Simulation summary

| Crystal | Symmetry | Method | Calculated bandgap [eV] | measured |
|---|---|---|---|---|
| antimony trioxide | Ama2 | hybrid DFT (HSE06) | 4.11 | Sb2O3 (phase not stated): band gap = 4.2 eV |
| CaOsBeH6 | R3m | DFT-PBE | 2.43 | - |
| Cs<sub>2</sub>BiNb<sub>5</sub>O<sub>15</sub> | P4bm | hybrid DFT (HSE06) | 4.57 | - |
| Na2Ca5I12 | C2/m | DFT (r2SCAN) | 3.99 | - |
| SrSeBr | P2<sub>1</sub>/c | hybrid DFT (HSE06) | 1.76 | - |
| InSn<sub>2</sub>I<sub>5</sub> | I4/mcm | hybrid DFT (HSE06) | 1.83 | - |
| YSbF<sub>6</sub> | Pm | hybrid DFT (HSE06) | 5.39 | - |
| IrICl<sub>2</sub> | Cmcm | hybrid DFT (HSE06) | 0.74 | - |
| CsRbTe | P4/nmm | hybrid DFT (HSE06) | 2.60 | - |
| Sr<sub>3</sub>PbS<sub>4</sub> | P4/mmm | hybrid DFT (HSE06) | 1.96 | - |
| PbZrO3 | R3c | DD-r2SCANH with spin-orbit coupling | 4.38 | - |
| AgSr2BiS4 | Cmmm | hybrid DFT (HSE06) | 1.47 | - |
| Hg<sub>3</sub>HfCl<sub>6</sub> | P-1 | HSE06+D3 | 2.61 | - |
| rubidium chloride | Pm-3m | hybrid DFT (HSE06) | 6.33 | RbCl (rocksalt, Fm-3m): band gap = 8.2 eV (80 K, direct, Γ15(3/2)-Γ1 interband threshold, optical absorption) |
| K2WSe4 | Pnma | an optimally tuned hybrid with spin-orbit coupling | 2.36 | - |
| RaAsS3 | R-3m | hybrid DFT (HSE06) | 2.26 | - |
| antifluorite sodium oxide | - | HSE06+D3 | 3.81 | - |
| Tl2MoO4 | Fd-3m | hybrid DFT (HSE06) | 2.56 | - |
| Zn2GeO4 | P4122 | DD-r2SCANH with spin-orbit coupling | 4.91 | Zn2GeO4 (R-3): band gap = 4.68 eV |
| KPH2S4 | P21 | r2SCAN+rVV10 | 3.31 | - |
| (HF)(NOF3) | P21 | hybrid DFT (HSE06) | 7.97 | - |
| RbLi2AsS4 | I-42m | DD-r2SCANH with spin-orbit coupling | 3.93 | - |
| InAlP<sub>2</sub> | Pmc2<sub>1</sub> | hybrid DFT (HSE06) | 2.19 | In0.5Al0.5P (zincblende random alloy, F-43m): smallest direct gap = 2.6 eV (film, low-temperature optical absorption) |
| Na<sub>3</sub>BP<sub>2</sub> | P2<sub>1</sub>/c | hybrid DFT (HSE06) | 2.66 | - |
| Na<sub>4</sub>Te<sub>3</sub> | R-3m | hybrid DFT (HSE06) | 1.42 | - |
| lithium barium fluoride | Pm-3m | hybrid DFT (HSE06) | 8.78 | band gap = 9.8 eV |
| Ca<sub>2</sub>AlVO<sub>6</sub> | R-3 | hybrid DFT (HSE06) | 2.93 | - |
| Li<sub>2</sub>BeSbH | R3m | DD-r2SCANH with spin-orbit coupling | 2.22 | - |
| CsF<sub>5</sub> | Imm2 | hybrid DFT (HSE06) | 4.46 | - |
| CdSe<sub>2</sub>O<sub>5</sub> | C2/c | DFT (r2SCAN) | 3.58 | - |
| K2Na2BaSb2 | R-3m | DFT (r2SCAN) | 1.29 | - |
| KTlCl<sub>2</sub> | Fm-3m | an optimally tuned hybrid with spin-orbit coupling | 5.65 | - |